Compound & Symmetry & System & Theory & Remark & Result & measured \\
\hline
rock-salt AgCl & - & P = 4 GPa & GFN1-xTB (tight binding) & doubtful & hole mass (harmonic mean over directions) 0.868 m_e & - \\
CaMg2Sb2 & P-3m1 & at 2 GPa & DFT-PBEsol & - & lowest optical phonon at the zone centre (negative if imaginary) 81.98 cm⁻¹; mean lattice thermal conductivity at 300 K 6.450 W/(m K); lattice thermal conductivity across the c axis at 300 K 6.301 W/(m K); lattice thermal conductivity along the c axis at 300 K 6.748 W/(m K); mean lattice thermal conductivity at 300 K with a single isotope of each element 6.536 W/(m K) & CaMg2Sb2 (P-3m1) at ambient pressure: thermal conductivity 4.55 W/(m K) (polycrystal, 295 K, laser flash) \\
AlB2-type TiB$_{2}$ & P6/mmm & - & DFT-r2SCAN & - & density of states within about 0.2 eV of the Fermi level 0.129 states/eV per atom; shear modulus (Hill average) 268.1 GPa; Young's modulus (Hill average) 599.0 GPa; elastic constant C11 678.1 GPa; elastic constant C12 67.39 GPa; elastic constant C13 102.5 GPa & shear modulus 263 GPa, Young's modulus 570 GPa (ceramic, commercial tile, manufacturer's static value), C11 654.5 GPa (single crystal, 300 K, rectangular parallelepiped resonance), C12 56.5 GPa (single crystal, 300 K, rectangular parallelepiped resonance), C13 99 GPa (hexagonal) \\
face-centered cubic Pd & - & - & vdW-DF2 & - & bulk modulus 107 GPa & bulk modulus 180.8 GPa (298 K, isothermal) \\
ilmenite CdTiO$_{3}$ & - & - & DFT-PBE & - & formation energy -2.25 eV/atom & formation enthalpy -1231 kJ/mol (298 K, Barin's thermochemical tables) \\
Ba & Im$\bar{3}$m & under uniaxial strain of -1.2% in the [111] direction & DFT (LDA) & - & density of states within about 0.2 eV of the Fermi level 1.224 states/eV per atom; mean Fermi velocity 3.956 10⁵ m/s; Drude plasma energy (mean over directions) 3.558 eV; Drude plasma energy (in the basal plane) 3.581 eV; Drude plasma energy (along c) 3.511 eV; resistivity times mean free path, ρλ (mean over directions) 20.41 10⁻¹⁶ Ω m² & - \\
K & Im-3m & +2% uniaxial strain along [110], other dimensions held & PBE+D4 & - & density of states within about 0.2 eV of the Fermi level 0.740 states/eV per atom; mean Fermi velocity 8.346 10⁵ m/s; energy relative to the unstrained cell 0.433 meV/atom; uniaxial stress, positive in tension 0.123 GPa & - \\
Ti$_{3}$Ta$_{3}$Al$_{2}$ & R32 & - & DFT-PBE & - & density of states within about 0.2 eV of the Fermi level 1.389 states/eV per atom & - \\
SnP$_{3}$ & R$\bar{3}$m & - & DFT-PBEsol & - & volume 20.2 Å³/atom & volume 20.65 Å³/atom (diffraction) \\
ordered Ga$_{0.5}$Al$_{0.5}$N & R$\bar{3}$m & under uniaxial strain of +1.6% in the [0001] direction & HSE06@PBE & - & computed smallest direct gap 4.067 eV & - \\
Hf2CN & P4/mmm & - & DFT-PBE & - & density of states within about 0.4 eV of the Fermi level 0.218 states/eV per atom; energy of mixing from HfC and HfN in the Fm-3m structure -67.61 meV/atom & - \\
β-SiC & - & +4.5% (110) biaxial strain, out-of-plane dimension fixed & GLLB-SC & - & electron effective mass 0.31 m_e & unstrained SiC (3C, F-43m): electron mass 0.32 m_e (conductivity) \\
Bi$_{2}$O$_{2}$Se & I4/mmm & +2.25% (001) biaxial strain, out-of-plane dimension fixed & HSE06@PBE & - & computed band gap 0.90 eV & - \\
Pt2Ga3 & P-3m1 & - & DFT-PBEsol & - & density of states within about 0.2 eV of the Fermi level 0.228 states/eV per atom; shear modulus (Hill average) 44.98 GPa; Young's modulus (Hill average) 122.9 GPa; elastic constant C11 200.2 GPa; elastic constant C12 116.5 GPa; elastic constant C13 130.9 GPa & - \\
akimotoite (MgSiO$_{3}$) & - & - & BLYP & - & electron effective mass 0.40 m_e & - \\
CaScSiH & P$\bar{6}$m2 & - & DFT-PBEsol & - & lowest optical phonon at the zone centre (negative if imaginary) 114.9 cm⁻¹ & - \\
LiNbO$_{2}$ & P6$_{3}$/mmc & P = 4 GPa & DFT-PBEsol & without LO-TO splitting & highest zone-center phonon 720 cm-1 & - \\
SrZnAsF & P4/nmm & - & DFT-PBEsol & without LO-TO splitting & highest zone-center phonon 293 cm-1 & - \\
cubic GaAs & - & under +1.5% shear between [110] and [001] & PET-MAD-S 1.6 (machine-learned potential) & - & energy relative to the unstrained cell 0.793 meV/atom; shear stress 0.758 GPa & - \\
Rb$_{4}$ClF$_{3}$ & Pm$\bar{3}$m & - & PBEsol+D3 & - & transverse speed of sound in a polycrystal 1.952 km/s; elastic Debye temperature 218.8 K & - \\
AgCu$_{2}$Ge & Fm$\bar{3}$m & - & DFT-PBEsol & - & volume 14.0 Å³/atom & - \\
rock-salt InTe & - & - & DFT-r2SCAN & - & volume 30.2 Å³/atom & volume 29.22 Å³/atom (diffraction) \\
RuWMo2 & Fm-3m & - & DFT (LDA) & - & computed band gap 0.00 eV & - \\
wurtzite ZnS & P6$_{3}$mc & under uniaxial strain of +1% in the [0001] direction & DFT-PBEsol & - & shear modulus (Hill average) 34.08 GPa; Young's modulus (Hill average) 89.18 GPa; elastic constant C11 125.8 GPa; elastic constant C12 59.03 GPa; elastic constant C13 44.79 GPa & unstrained ZnS (P63mc): shear modulus 33.3 GPa (single crystal), Young's modulus 87.3 GPa (single crystal), C11 122 GPa (single crystal, ultrasonic), C12 59 GPa (single crystal, ultrasonic), C13 50.9 GPa \\